Computed values

* KAg3O4 [Pm-3n]: DFT-r2SCAN atomic volume 13.4 Å^3/atom
* V<sub>6</sub>La<sub>5</sub>Na<sub>5</sub>O<sub>26</sub> [Pm, monoclinic]: r2SCAN+U atomic volume 14.8 Å^3/atom
* LiNa<sub>2</sub>Ge<sub>3</sub>SeS<sub>5</sub> [P-1, triclinic]: HSEsol atomic volume 23.7 Å^3/atom
* Cu4O3 [I41/amd]: DFT-r2SCAN atomic volume 11.8 Å^3/atom [expt.: volume = 12.09 Å³/atom (diffraction)]